{"formula": "Pt2Si", "sg": "I4/mmm", "xc": "PBEsol", "in-plane ρλ product [10⁻¹⁶ Ω m²]": 17.46, "out-of-plane (c-axis) ρλ product [10⁻¹⁶ Ω m²]": 6.243}
{"formula": "orthorhombic CN2Ta2V", "sg": "Amm2", "xc": "PBEsol", "lowest ω_opt(Γ) (< 0 if imaginary) [cm-1]": 176.0, "electron-phonon coupling parameter": 0.270, "conduction-electron mean free path at 300 K [nm]": 9.975}
{"formula": "tetragonal CaO2Zn", "sg": "I41/amd", "xc": "SevenNet-0 (machine-learned potential)", "lowest ω_opt(Γ) (< 0 if imaginary) [cm-1]": -117.3}
{"formula": "wurtzite MgO", "xc": "PBEsol", "lowest ω_opt(Γ) (< 0 if imaginary) [cm-1]": 190.9, "isotropic average of the lattice thermal conductivity tensor at 300 K [W/(m K)]": 96.03, "phonon thermal conductivity perpendicular to the c-axis at 300 K [W/(m K)]": 87.07, "κ_L along the c axis at 300 K [W/(m K)]": 114.0, "directionally averaged lattice thermal conductivity at 300 K without isotope scattering [W/(m K)]": 105.5, "measured": "MgO (Fm-3m): thermal conductivity 40 W/(m K) (298 K), thermal conductivity 37.7 W/(m K) (298 K), thermal conductivity 60 W/(m K) (295 K)"}
{"formula": "zinc-blende AlAs", "sg": "F-43m", "case": "(001) biaxial strain, ε = -2.25%", "xc": "GW (G0W0@PBE)", "computed bandgap [eV]": 1.83, "measured": "unstrained AlAs (zincblende, F-43m): band gap 2.15 eV (300 K, indirect, excitonic gap, photoluminescence)"}
{"formula": "marcasite-type As2Ru", "sg": "Pnnm", "xc": "GW (G0W0@PBEsol)", "computed bandgap [eV]": 0.78, "measured": "band gap 0.69 eV (powder, temperature-dependent resistivity)"}
{"formula": "cubic Mo2NbW", "sg": "Fm-3m", "xc": "PBE", "volume per atom [Å3/atom]": 16.4}
{"formula": "orthorhombic CuSe2", "xc": "PBEsol", "ρ_calc [g/cm^3]": 6.501, "average distance from each atom to its closest neighbor [Å]": 2.415, "lattice parameter a [Å]": 4.985, "b-axis lattice constant [Å]": 6.100, "cell parameter along the c axis [Å]": 3.721, "average distance from the Cu site to its 6 nearest neighbors [Å]": 2.523, "measured": "a = 5.025, b = 6.194, c = 3.745 Å (diffraction, on the paper's own axes)"}